Calculated properties

According to DFT-r2SCAN, lanthanum replacing strontium in Sr-Pt-Sn compound Sr2Pt3Sn (R-3m, #166) (1 in 8) has a lattice constant a of 5.793 Å, a length of lattice vector c of 13.26 Å, a ⟨d⟩ from the doped site to its 16 NNs of 3.348 Å and a relative change in volume per atom of -0.047 %.
At the DFT-r2SCAN level, YSi2 (P6/mmm) shows a lattice constant a of 4.073 Å, a length of lattice vector c of 3.994 Å, a ρ of 4.199 g/cc, a mean nearest-neighbour distance of 2.596 Å and a minimum interatomic distance of 2.351 Å. Experiment gives it a = 3.85, c = 4.14 Å (AlB2 type) and a density of 4.265 g/cm³ (hexagonal, X-ray).
At the DFT-r2SCAN level, hafnium replacing gold in L12-ordered Au3Cu (3.7% Hf) shows a lattice constant a of 4.018 Å, a ⟨d⟩ from the doped site to its 12 NNs of 2.831 Å and a relative change in volume per atom of 0.605 %.
At the DFT-r2SCAN level, Sn substituting for Si in Ti8Si2C3N3 (P-3m1) (25% Sn) shows a lattice constant a of 3.042 Å, a length of lattice vector c of 22.82 Å, a ⟨d⟩ from the doped site to its 12 NNs of 2.988 Å and a relative change in volume per atom of 2.058 %.
According to DFT-r2SCAN, tin germanide (SnGe11) (C2, #5) has a lattice constant a of 8.528 Å, a unit-cell parameter b of 8.570 Å and a length of lattice vector c of 7.103 Å.
According to DFT-r2SCAN, zinc replacing nickel in Mn-Rh-Ni-Ga compound MnRh4NiGa2 (P4/mmm, #123) (1 in 4) has a lattice constant a of 4.231 Å, a length of lattice vector c of 5.976 Å, a ⟨d⟩ from the doped site to its 8 NNs of 2.593 Å and a relative change in volume per atom of 0.234 %.
According to DFT-PBEsol, a (001) film of Au3Ag6In2 (about 10 Å thick (on the ordered crystal's own axes)) has a lattice constant a of 4.188 Å, a unit-cell parameter b of 9.051 Å, a mean nearest-neighbour distance of 2.795 Å and a thickness t measured between outermost atomic centres of 8.860 Å.
According to DFT-r2SCAN, quadruple perovskite YFe4Cu3O12 (Im-3) (remark: doubtful) has a lattice constant a of 7.281 Å. In experiments on it, a = 7.308 Å (300 K, diffraction).